MS2 run on InAlPAs (Pmm2), uniaxial strain ε = +1% along [100] finished: conduction-band effective mass = 0.30 m_0
PBE run on MgTl2N2 (R-3m) finished: average volume per atom = 16.2 A^3/atom
BLYP run on aluminum nitride (AlN) (remark: without LO-TO splitting) finished: highest Γ-point phonon frequency = 706 cm^-1 [expt.: AlN (F-43m): highest zone-centre phonon = 646 cm⁻¹ (film, infrared spectroscopic ellipsometry)]
r2SCAN+rVV10 run on wurtzite AlSb (P63mc) finished: lowest optical-branch frequency at the BZ center (negative for an imaginary mode) = 48.49 cm^-1
r2SCAN run on Bi2FeAlO6 (C2/m) (remark: doubtful) finished: highest spin moment of any atom = 2.357 Bohr magnetons
revPBE run on Hf2MoCN2 (P3m1), -1% biaxial strain in the (0001) plane finished: density of states within about 0.2 eV of the Fermi energy = 0.344 states/eV per atom
PBEsol run on Heusler FeCo2In (Fm-3m), -2% uniaxial strain along [111] finished: net magnetic moment μ = 1.27 μB/atom
PBEsol run on Al2PSb (R3m) finished: average volume per atom = 24.5 A^3/atom
PBEsol run on Ruddlesden-Popper Sr2ZrO4 (I4/mmm) finished: directionally averaged hole effective mass (harmonic mean) = 1.487 m_0
r2SCAN run on GeSi3 (Cmcm), +3% uniaxial strain along [001] finished: lattice constant a = 7.756 Å, b = 10.86 Å, c lattice constant = 4.000 Å, ρ = 3.093 g/cm^3, mean nearest-neighbour distance = 2.365 Å, shortest Ge–neighbor distance in the first coordination shell = 2.406 Å
PBE+D3(BJ) run on AuInS2 (P3m1) finished: average volume per atom = 24.6 A^3/atom
PBE run on TiNbMo2 (Fm-3m) finished: elastic stiffness constant C44 = 29.45 GPa, Hill-averaged Poisson ratio = 0.400, isotropic aggregate V_P = 5.410 km/s, polycrystalline shear wave velocity = 2.205 km/s, Debye temperature from elastic wave velocities = 292.9 K